Compound  Space group  System  experiment  Method  Remark  Mean atomic volume [Å3/atom]
CdCrO₂ (cadmium chromium oxide)  P4/mmm, no. 123  -  -  vdW-DF-C09  not the ground state  12
W5Ge3  P63/mcm  -  -  r²SCAN  -  15
Si₄CGe₃  Amm2, no. 38  uniaxial strain ε = +0.8% along [010]  -  GFN1-xTB (tight binding)  -  20
gamma-TiAl  P4/mmm  +2% uniaxial strain along [100]  -  PBE  -  16
Sn₃SiO₈  Cmmm, no. 65  -  -  CHGNet 0.3.0 (machine-learned potential)  -  11
Mg2GeSiO6  R3  -  -  rigid-ion Morse (force field)  -  10
WMoO₆ (tungsten molybdenum oxide)  P2₁, no. 4  biaxial ε_∥ = +2.4%, (001) plane  -  PET-MAD-S 1.6 (machine-learned potential)  -  14
GaAlO₃ (gallium aluminum oxide)  R32, no. 155  R32 atomic arrangement with 75% mixed pairs  -  MACE-MPA-0 (machine-learned potential)  -  9
CrFeNiZn intermetallic  P4mm, no. 99  -  -  optB86b-vdW  -  12
LaNi₂Sn₂ intermetallic  I4/mmm, no. 139  2 GPa  -  MACE-MPA-0 (machine-learned potential)  -  21
Cu  -  3 GPa  Cu (Fm-3m) at ambient pressure: volume = 11.81 Å³/atom (diffraction)  GFN1-xTB (tight binding)  -  13
ZrSn₃O₆ (zirconium tin oxide)  P4/mmm, no. 123  -  -  SevenNet-0 (machine-learned potential)  -  14
SnMg₂GeN₄  Pc, no. 7  -  -  PET-MAD-S 1.6+D3(BJ) (machine-learned potential)  -  13
Pb2SSe  R-3m  -  -  PBEsol  -  27
tetragonal Zn₃P₂  -  -  volume = 18.59 Å³/atom (diffraction)  MACE-MPA-0+D3(BJ) (machine-learned potential)  -  18
Sn₄SiGe₃  Cm, no. 8  biaxial ε_∥ = +1.5%, (001) plane  -  PBEsol  -  29
Ge₃Si  R3m, no. 160  -  -  PBE  -  23
Pt  -  -  volume = 15.09 Å³/atom (diffraction)  LDA  -  15
AgCu  P4/mmm  +3% uniaxial strain along [001]  -  MS2  -  14
Pb₃ZrTi₂O₉ (lead zirconium titanium oxide)  Cmmm, no. 65  1.5 GPa  -  MACE-MPA-0 (machine-learned potential)  -  13
Au₂O₃ (gold oxide)  Fdd2, no. 43  uniaxial strain ε = +1.6% along [001]  unstrained Au2O3 (Fdd2): volume = 12.95 Å³/atom (diffraction)  AM05  -  13
HfSnO₄ (hafnium tin oxide)  F-43m, no. 216  -  -  MACE-MPA-0 (machine-learned potential)  -  30
Au₂AgIn₂ intermetallic  P3m1, no. 156  biaxial ε_∥ = +4.5%, (0001) plane  -  LDA  -  20
Cs2BrI  P4/mmm  -  -  MACE-MPA-0 (machine-learned potential)  -  46
HfTiMo2Si8  Pm  +0.8% biaxial strain in the (100) plane  -  r²SCAN  -  15
Hf₂TiVO₈ (hafnium titanium vanadium oxide)  Cm, no. 8  -  -  r²SCAN  -  13
CdZnSe₂ (cadmium zinc selenide)  P3m1, no. 156  -  -  r²SCAN+D4  -  25
Hf₃ZrO₈ (hafnium zirconium oxide)  P-42m, no. 111  uniaxial strain ε = +1% along [001]  -  PBE  -  11
TiC  P63mc  -  TiC (Fm-3m): volume = 10.13 Å³/atom (diffraction)  PBEsol  -  12
Ir  -  -  volume = 14.15 Å³/atom (diffraction)  PBE  -  14
GaSb₂PAs₂  I-4m2, no. 119  -  -  r²SCAN  -  27
Hg₅Se₄Te  I-4m2, no. 119  uniaxial strain ε = -1% along [001]  -  PET-OMat-S (machine-learned potential)  -  32